Simulation summary

formula  space group  case  method  remark  result  measured
Li2NbVO6  R3  at the lattice parameters of Li2NbBiO6  DFT-PBEsol  -  average nearest-neighbor distance ⟨dNN⟩ 1.881 Å; average V-site bond length (6 nearest neighbors) 1.957 Å  -
ordered In0.5Ga0.25Al0.25O  P-31m  -  DFT-PBEsol  -  density 6.628 g/cm^3; average nearest-neighbor distance ⟨dNN⟩ 2.024 Å; lattice constant a 5.108 Å; cell parameter along the c axis 12.98 Å  -
Al3As2Sb  C2221  -  DFT-r2SCAN  -  volume 24.9 Å³ per atom  -
Pt3PdGe2Si2  Pm  +1.6% uniaxial strain along [001]  PET-MAD-S 1.6 (machine-learned potential)  -  volume 15.8 Å³ per atom  -
Ag3Au3Sn2  Pm  -  DFT-PBEsol  -  formation energy from the elements -0.09 eV atom⁻¹  -
wurtzite indium nitride  -  (0001) in-plane biaxial strain of -1.2%  DFT-PBEsol  without LO-TO splitting  maximum zone-center phonon frequency (no LO-TO splitting) 558 cm^-1  InN (F-43m): highest zone-centre phonon = 457 cm⁻¹ (film, Raman scattering)
TiMo  C2/m  -  WC  -  density of states within about 0.2 eV of the Fermi energy 1.192 states/eV per atom; average Fermi velocity 3.419 10⁵ m/s  -
rock salt zinc oxide  Fm-3m  (110) in-plane biaxial strain of -3%  HSE06@PBE  -  calculated lowest direct bandgap 3.381 eV  unstrained ZnO (P63mc): band gap = 3.37 eV (300 K)
Mo2SSe3  -  sheet, +1% uniaxial strain in its plane, at right angles to a shortest lattice vector  HSEsol  -  calculated lowest direct bandgap 2.094 eV  -
Lu2Ni3Si5  Ibam  +1% axial strain in the [010] direction  PET-OMat-S (machine-learned potential)  -  energy relative to the unstrained structure 0.673 meV/atom; uniaxial stress σ (positive in tension) 1.494 GPa  -
CuBr-IV  P4/nmm  +1.5% biaxial strain in the (001) plane  PBE+D3(BJ)  -  lattice constant a 3.853 Å; maximum distance from Cu to its first-shell neighbors 2.724 Å  -
PbZnF4  Cmc2_1  -  r2SCAN+rVV10  -  formation energy from the elements -2.61 eV atom⁻¹  -
Ca4AlBi  P4mm  -  WC  doubtful: it includes the strain energy of another functional's geometry  formation energy from the elements -0.43 eV atom⁻¹  -
ZnPtO3  Cmcm  -  RPBE  -  calculated lowest direct bandgap 1.527 eV  -
BaAl2TiO6  P4/mmm  at 1.5 GPa  DFT-PBEsol  -  volume 10.1 Å³ per atom  -
Ga3AlAs3Bi  Amm2  -  PET-OMAD-S+D3(BJ) (machine-learned potential)  -  arithmetic mean of the Voigt and Reuss shear moduli 28.88 GPa; aggregate Young's modulus Y (VRH) 74.86 GPa; ν_VRH 0.296; isotropic aggregate VP 4.145 km s⁻¹; transverse wave speed cT in a polycrystalline solid 2.231 km s⁻¹; θD from elastic constants 257.2 K  -
theta-Al2Cu  I4/mcm  -  DFT-PBE  -  volume 14.9 Å³ per atom  volume = 14.96 Å³/atom (diffraction)
ordered LiCl0.75Br0.25  C2/m  -  DFT-r2SCAN  -  electron effective mass 0.47 m_0  -
InGaAl4N6  Cm  uniaxial [100] strain of -2.25%, laterally clamped  DFT-PBEsol  -  energy relative to the unstrained structure 6.210 meV/atom; uniaxial stress σ (positive in tension) -7.640 GPa  -
ordered In0.5Ga0.5Se0.5Te0.5  Fmmm  (001) in-plane biaxial strain of +2.25%  DFT-r2SCAN  -  volume 29.6 Å³ per atom  -
ZrCrN2  P4/mmm  -  DFT-PBE  -  c12 132.9 GPa; c13 100.3 GPa; c33 498.2 GPa; c44 116.5 GPa; highest spin magnetic moment among all atomic sites 2.775 Bohr magnetons; free-carrier plasma energy averaged over all directions 5.908 eV  -
LiPbNiF6  P-31c  -  DFT-r2SCAN  -  net magnetization 0.13 μB/atom  -
ordered In0.75Ga0.25Se  P3m1  -2.4% axial strain in the [1-100] direction  PBE+D3(BJ)  -  energy relative to the unstrained structure 3.080 meV/atom; uniaxial stress σ (positive in tension) -1.444 GPa  -
Li4AlTaO6  Amm2  -3% biaxial strain in the (100) plane  DFT-PBEsol  -  electron effective mass 1.28 m_0  -